Computed values

When CaIn2As2 [P6_3/mmc, no. 194] is calculated with GGA-PBE, the calculated band gap is 0.00 eV.

When BeThF6 [Fm-3m] is calculated with HSE, the calculated band gap is 9.14 eV.

When BaCoTeO6 [P312, no. 149] is calculated with r2SCAN+U, the calculated band gap is 1.92 eV.

When Li2CaGeO4 [I-42m, no. 121] is calculated with HSE, the calculated band gap is 6.20 eV.

When Ac2SeF4 [P4mm, no. 99] is calculated with r2SCANh, the calculated band gap is 3.56 eV.

Experimentally, Ag2Te (P21/c) has a band gap of 0.01 eV (absorption derived from THz-to-UV reflectivity). When β-Ag2Te [P21/c] is calculated with HSE, the calculated band gap is 0.00 eV.

When SrCdO2 [R-3m, no. 166] is calculated with r2SCANh, the calculated band gap is 3.08 eV.

When RbCaH3 [Pm-3m, no. 221] is calculated with HSE, the calculated band gap is 4.46 eV.